1. OSn in #186: r2SCAN V/N 21.7 Å3/atom [experiment: OSn (P4/nmm): volume 17.46 Å³/atom (diffraction)]
2. GeS$_{16}$Zn$_{15}$ in #217: r2SCAN net magnetization 0.00 μ_B/atom
3. AuAlF8 in P-1: r2SCAN+rVV10 G 23 GPa, modulus of elasticity in tension 54 GPa
4. BeGeAs2 in I-42d, start: r²SCAN: GW (G0W0@r2SCAN) calculated E$_{gap}$ 1.53 eV